rhombohedral zinc silicon nitride (ZnSiN$_2$) (space group R3m) (at 10 GPa) was studied in r2SCAN+D3(BJ), where its cell length a equals 2.997 Å, its c-axis length equals 15.28 Å, its theoretical density equals 5.095 g/cm^3, its mean nearest-neighbor separation equals 1.750 Å, its minimum first-shell coordination distance d$_{min}$ of N equals 1.626 Å and its longest N bond length in the first coordination shell equals 2.037 Å.
Within PET-OMAD-S (machine-learned potential), trigonal Y$_2$Pt$_3$PdGa$_2$ (space group P3m1) is found to have a min. optical phonon freq. at Γ (imag. as negative) of 63.72 cm-1.
Within SevenNet-0 (machine-learned potential), Ba2AgAuSb2 (space group Pc) (remark: without LO-TO splitting) is found to have a highest optical phonon frequency at Γ of 133 cm-1.
Within PBEsol, tetragonal Ta$_3$NbW$_2$Mo$_2$ (space group I4mm) is found to have a cell volume per atom of 16.4 Å3/atom.
Ti4C2GeSn (space group P-6m2) was studied in PBEsol+DMFT, where its maximum dynamically screened moment of a d shell in the paramagnetic state equals 0.083 μ_B, its instantaneous d-shell moment (maximum over sites) equals 1.574 μ_B and its quasiparticle mass enhancement factor m*/m$_b$ equals 1.112.
tetragonal RbAgZnO$_2$ (space group I4mm) (on the lattice of RbKZnO2) was studied in HISS, where its calculated E$_g$^dir equals 2.438 eV.
orthorhombic calcium pyroniobate (Ca$_2$Nb$_2$O$_7$) (space group Cmc2$_1$) was studied in BLYP (remark: doubtful: it includes the strain energy of another functional's geometry), where its E$_f$ equals -3.11 eV/atom. Measurements on Ca2Nb2O7 (P21) find a formation enthalpy of -3346 kJ/mol (298.15 K).
Within HSE06+D3(BJ), triclinic Nb$_2$TiSnS$_8$ (space group P-1) is found to have a cell volume per atom of 19.3 Å3/atom.
Within PBEsol, orthorhombic K$_2$Li$_2$TiSe$_4$ (space group C222) (+2.25% shear strain between [100] and [001]) is found to have a static dielectric constant ε$_0$ of 11.5.
orthorhombic InAlPSb (space group P222$_1$) was studied in LDA, where its cell volume per atom equals 26.3 Å3/atom.
BiIn2ScTe6 (space group Cm) was studied in r2SCAN+D3(BJ), where its calculated band gap E$_g$ equals 0.36 eV.
Within r2SCAN, tetragonal Co$_5$Al$_4$Ge (space group P4/mmm) (remark: without LO-TO splitting) is found to have a highest optical phonon frequency at Γ of 383 cm-1.
Within PET-MAD-S 1.6+D3(BJ) (machine-learned potential), trigonal CsK$_2$F$_3$ (space group P-3m1) is found to have a Voigt–Reuss–Hill shear modulus of 15.02 GPa, a Young's modulus E in the Hill approximation of 39.16 GPa, a second-order elastic constant C$_{11}$ of 53.49 GPa, a second-order elastic constant C$_{12}$ of 21.01 GPa, a second-order elastic constant C$_{13}$ of 26.42 GPa and a second-order elastic constant C$_{33}$ of 44.82 GPa.
Within MACE-MPA-0 (machine-learned potential), cubic TiMo$_2$Pt (space group F-43m) is found to have a bulk modulus B$_0$ of 234 GPa.
Within vdW-DF2, tetragonal AuAlSe$_2$ (space group P4$_2$/m) (on the lattice of AgAlSe2) is found to have a calculated E$_g$^dir of 2.965 eV.
triclinic AlPOTe$_2$Se (space group P1) was studied in PBEsol, where its E$_f$ equals -0.64 eV/atom.
Within MACE-MPA-0 (machine-learned potential), trigonal Co$_2$Al$_2$Si (space group P-3m1) is found to have a Voigt–Reuss–Hill shear modulus of 95.44 GPa, a Young's modulus E in the Hill approximation of 243.9 GPa, a second-order elastic constant C$_{11}$ of 301.7 GPa, a second-order elastic constant C$_{12}$ of 137.9 GPa, a second-order elastic constant C$_{13}$ of 108.5 GPa and a second-order elastic constant C$_{33}$ of 332.4 GPa.
Within r2SCAN, cubic Mg$_2$LuAg (space group F-43m) is found to have an EPC constant λ of 0.297 and an electron mean free path λ (300 K) of 9.525 nm.
Within HSE06, Hf4RhAg (space group P4/mmm) is found to have a cell volume per atom of 19.8 Å3/atom.
trigonal TiHfSSe$_3$ (space group P3m1) (at 0.5 GPa) was studied in HSE06 (remark: doubtful), where its calculated band gap E$_g$ equals 0.40 eV.
SrCO3 (space group R3m) (-0.75% biaxial strain in the (11-20) plane) was studied in PBEsol, where its cell volume per atom equals 12.5 Å3/atom. In the lab, unstrained SrCO3 (Pnma) shows a volume of 12.76 Å³/atom (diffraction).
tetragonal MgZrRuCu (space group P4mm) was studied in rSCAN, where its cell volume per atom equals 16.5 Å3/atom.
tetragonal ordered In$_{0.5}$Al$_{0.5}$Au (space group P4/mmm) was studied in PBEsol (remark: without LO-TO splitting), where its highest optical phonon frequency at Γ equals 246 cm-1.
Within r2SCAN, rhombohedral In$_2$Ga$_3$Al$_2$Sb$_7$ (space group R3m) is found to have a min. optical phonon freq. at Γ (imag. as negative) of 24.89 cm-1, an orientation-averaged phonon thermal conductivity at room temperature of 12.34 W/(m K), a 300 K lattice thermal conductivity (LTC) transverse to the c axis of 14.39 W/(m K), a phonon thermal conductivity along the c-axis at room temperature of 8.252 W/(m K) and an average lattice thermal conductivity of the isotopically pure crystal at room temperature of 12.51 W/(m K).